{"compound": "Mo4W3", "space_group": "Fmmm, #69", "system": "(001) plane strained biaxially by -0.8%", "method": "DFT (PBE)", "first-shell W bond distance (max.) [angstrom]": 2.766, "lattice strain Δd/d_0 of the (001) planes [%]": 0.710}
{"compound": "Co2FeMg", "space_group": "Fm-3m", "method": "DFT (PBE)", "electronic DOS in a window of about ±0.2 eV centered on the Fermi energy [states/eV per atom]": 0.764, "average Fermi velocity [10⁵ m/s]": 2.485, "spin polarization P close to the Fermi level [%]": -51.50, "G_H [GPa]": 65.05, "VRH-averaged elastic modulus E [GPa]": 168.8, "C11 [GPa]": 185.9}
{"compound": "GaIn2As3", "space_group": "Imm2, #44", "system": "(001) plane strained biaxially by -1%", "method": "PBE+D3(BJ)", "mean atomic volume [Å³/atom]": 26.3}
{"compound": "ZnO", "lab value": "band gap = 3.37 eV (300 K)", "method": "DFT (r2SCAN)", "calculated minimum direct band gap [eV]": 1.225}
{"compound": "Sn3Ni3K", "space_group": "Pmmn, #59", "method": "DFT (PBE)", "ΔE_f [eV per atom]": -0.08}
{"compound": "Fe2CuSr3O6", "space_group": "P4/mmm, #123", "method": "r2SCAN+rVV10", "mean atomic volume [Å³/atom]": 13.4}
{"compound": "Co4WTa", "space_group": "P-6m2, #187", "method": "WC", "calculated band-gap energy [eV]": 0.00}
{"compound": "tetrataenite (NiFe)", "system": "(001) plane strained biaxially by -1%", "lab value": "unstrained NiFe (alloy, Fm-3m): saturation moment per atom = 1.64 μB (magnetic induction)", "method": "DFT (LDA)", "net magnetic moment μ [μB/atom]": 1.50}
{"compound": "InCo2Sb", "space_group": "P21, #4", "system": "under an applied pressure of 4 GPa", "method": "PW91", "remark": "doubtful", "electronic DOS in a window of about ±0.2 eV centered on the Fermi energy [states/eV per atom]": 0.483}
{"compound": "Ge3C", "space_group": "P-4m2, #115", "system": "(110) plane strained biaxially by +1.2%", "method": "DFT (PBEsol)", "lattice constant a [angstrom]": 3.625, "lattice constant c [angstrom]": 10.41, "mass per unit volume [g/cm³]": 5.579, "avg. NN distance r_NN [angstrom]": 2.201, "minimum first-shell distance around Ge [angstrom]": 2.087, "first-shell Ge bond distance (max.) [angstrom]": 2.390}
{"compound": "ordered Sc0.5Al0.5N", "space_group": "P4/mmm, #123", "system": "(110) plane strained biaxially by +0.8%", "method": "DFT (PBE)", "mean atomic volume [Å³/atom]": 10.3}
{"compound": "ordered W0.25Mo0.75S2", "space_group": "Cm, #8", "method": "r2SCAN+D3(BJ)-ATM", "remark": "without LO-TO splitting", "top zone-centre optical mode [1/cm]": 473}